We ran DFT-r2SCAN on Li2Se in F-43m and found that its V/N is 16.6 Å3/atom. In experiments on Li2Se (Fm-3m), the volume is 18.05 Å³/atom (diffraction).
We ran DFT-r2SCAN on C15 LaFe₂ and found that its V/N is 18.0 Å3/atom.